Q: What does r2SCAN give for Ba₃SrGe₂O₈ (Amm2, #38)?
A: The orientationally averaged effective hole mass (harmonic average) is 1.889 mₑ.

Task: estimate the mBEEF result for HgBe₃S₃Se (Pmm2, #25).
Answer: orientationally averaged effective hole mass (harmonic average) 0.531 mₑ

Q: What does r²SCAN+D3(BJ) give for CClN (Imm2) (remark: doubtful)?
A: The orientationally averaged effective hole mass (harmonic average) is 1.560 mₑ.

Q: What does LDA give for SrLaAlO₄ (LSAO) (I4mm, #107) (remark: doubtful)?
A: The orientationally averaged effective hole mass (harmonic average) is 1.793 mₑ.

Task: estimate the vdW-DF-cx result for KLaSn₂O₆ (P4/mmm, #123) (uniaxial strain ∥ [100]: +2.4%) (remark: doubtful).
Answer: orientationally averaged effective hole mass (harmonic average) 1.797 mₑ

Task: estimate the r2SCAN result for SnZn₅Te₆ (P3m1, #156).
Answer: orientationally averaged effective hole mass (harmonic average) 0.356 mₑ

Task: estimate the r²SCAN+D3(BJ) result for Al₆Ge₅ (R-3c, #167).
Answer: orientationally averaged effective hole mass (harmonic average) 0.312 mₑ

Task: estimate the PBEsol result for SrHfN₂O₈ (P-3, #147).
Answer: orientationally averaged effective hole mass (harmonic average) 1.632 mₑ and median ħω of optical transitions 9.240 eV

Q: What does HSE06 give for InPO₄ (indium(III) phosphate) (P6₂22, #180) (remark: doubtful)?
A: The orientationally averaged effective hole mass (harmonic average) is 2.552 mₑ.

Task: estimate the PBEsol result for Cd4SiGe3N8 (P-4).
Answer: orientationally averaged effective hole mass (harmonic average) 1.113 mₑ

Task: estimate the r²SCAN+D3(BJ) result for ZrS3 (Cmcm) (at 1.5 GPa) (remark: doubtful).
Answer: orientationally averaged effective hole mass (harmonic average) 1.840 mₑ
Experimentally, ZrS3 (P21/m) at ambient pressure has a hole mass of 0.49 m_e (along a, nano-ARPES).

Q: What does r2SCAN give for zircon-type scandium orthophosphate (I4₁/amd, #141) ([100] axis strained by +2.4%, remaining dimensions unchanged) (remark: doubtful)?
A: The orientationally averaged effective hole mass (harmonic average) is 2.644 mₑ.

Task: estimate the r2SCAN result for YSb₂O₄Cl (P4/mmm, #123).
Answer: orientationally averaged effective hole mass (harmonic average) 0.786 mₑ, Hill-averaged shear modulus GH 46.28 GPa, VRH-averaged elastic modulus E 117.6 GPa, C11 197.8 GPa and C12 107.5 GPa

Q: What does PBEsol+D3(BJ) give for C4H10N2O2 (Pnma) (-0.8% biaxial strain in the (100) plane)?
A: The orientationally averaged effective hole mass (harmonic average) is 3.113 mₑ.

Task: estimate the LAK result for K₂CaBr₄ (I4/mmm, #139).
Answer: orientationally averaged effective hole mass (harmonic average) 1.857 mₑ

Task: estimate the r²SCAN+D3(BJ) result for C₁₀H₆Cl₂N₂S₂ (P-1, #2) (pressurized to 2 GPa).
Answer: orientationally averaged effective hole mass (harmonic average) 3.893 mₑ